Simulation summary

cubic Ba₂MnMoO₆ in Fm3̄m, cubic (at 4 GPa) was studied in HSE06, where its magnetic moment equals 0.5 μB per atom. Within MACE-MPA-0 (machine-learned potential), B4 zinc oxide (under uniaxial strain of +1.6% in the [11̄00] direction, other dimensions fixed) is found to have an energy relative to the unstrained cell of 1.838 meV/atom and a uniaxial stress, positive in tension of 2.926 GPa. ScAl4BN6 in P3m1 was studied in PBE, where its electron effective mass equals 1.37 electron masses. Within PET-OMAD-S (machine-learned potential), orthorhombic ZrHfSiGe in Pmm2, orthorhombic is found to have a lowest optical phonon at the zone centre (negative if imaginary) of -59.20 cm⁻¹. orthorhombic NaMnZrF₇ in Cmcm, orthorhombic was studied in PBE+U, where its largest spin moment on one atom equals 4.690 μB. Within PBE, L10 PtZn in P4/mmm (+1% biaxial strain in the (001) plane) is found to have a volume of 15 Å³ per atom. In the lab, unstrained PtZn (P4/mmm) shows a volume of 14.40 Å³/atom (diffraction). HfTiO4 in C2/m (+4.5% biaxial strain in the (001) plane) was studied in optB88-vdW, where its calculated smallest direct gap equals 3.041 eV. rhombohedral PbSi₄C₅ in R3m, rhombohedral was studied in PBE, where its formation energy equals 0.3 eV per atom. Within r2SCAN, SiGe in P3m1 is found to have a formation energy of 0.0 eV per atom. trigonal TaWS₂Se₂ in P3m1, trigonal was studied in LDA (remark: doubtful: it includes the strain energy of another functional's geometry), where its formation energy equals -0.9 eV per atom. HfSnS4 in I41/a was studied in PBE, where its density equals 5.532 g/cm³, its mean distance to the nearest neighbour equals 2.499 Å, its lattice constant a equals 6.203 Å, its lattice constant c equals 13.27 Å and its shortest distance from Sn to another atom equals 2.480 Å. Within PBE+D3(BJ), Sn2S3Se in Cm (-1.2% biaxial strain in the (100) plane) is found to have a volume of 23 Å³ per atom. Within PBEsol, orthorhombic Zr₃CN₂ in Immm, orthorhombic (ε_[001] = +2%, uniaxial) is found to have a volume of 12 Å³ per atom. tetragonal Hf₂ZrC₂N in I4mm, tetragonal was studied in PBE, where its resistivity times mean free path, ρλ (along c) equals 14.64 10⁻¹⁶ Ω m². Within LDA, rock-salt PbSe in Fm-3m (-1% uniaxial strain along [111]) is found to have an energy relative to the unstrained cell of 0.296 meV/atom and a uniaxial stress, positive in tension of -0.426 GPa. A sheet of WTe2 was studied in HSE06@PBE, where its electron affinity equals 3.3 eV. Within MACE-MPA-0 (machine-learned potential), hexagonal WAl₃N₄ in P6̄m2, hexagonal is found to have a lowest optical phonon at the zone centre (negative if imaginary) of 42.45 cm⁻¹. Within LDA, zinc-blende gallium phosphide in F4̄3m, cubic (+2% biaxial strain parallel to (110), zero out-of-plane strain) is found to have an electron effective mass of 0.18 electron masses. Experiment gives GaP (F-43m) an electron mass of 0.25 m_e (n-type, cyclotron mass, B along [100], pulsed-field cyclotron resonance). Within AM05, tetragonal LiCa₂LaTi₄O₁₂ in I4/mmm, tetragonal (in the unit cell of LiSr₂LaTi₄O₁₂) is found to have a calculated smallest direct gap of 1.922 eV. orthorhombic MnCoNi₂ in Pmmm, orthorhombic was studied in SevenNet-l3i5 (machine-learned potential), where its formation energy equals 0.0 eV per atom. trigonal Al₂GeGa₅ in P3m1, trigonal was studied in PET-MAD-S 1.6 (machine-learned potential) (remark: without LO-TO splitting), where its highest zone-center phonon equals 314 cm⁻¹. cubic Na₂PtH₆ in Fm3̄m, cubic was studied in PBEsol, where its lowest optical phonon at the zone centre (negative if imaginary) equals 139.7 cm⁻¹, its mean electronic relative permittivity equals 3.424, its long-wavelength refractive index (mean over directions) equals 1.850 and its birefringence (extraordinary less ordinary index) equals 0.000. Within LAK, orthorhombic CuInSe₂ (copper indium diselenide) in Amm2, orthorhombic (remark: doubtful: it includes the strain energy of another functional's geometry) is found to have an energy relative to the I-42d order of 70.15 meV/atom. Within PBEsol, LaYAl2O6 in I-42m is found to have a volume of 10 Å³ per atom.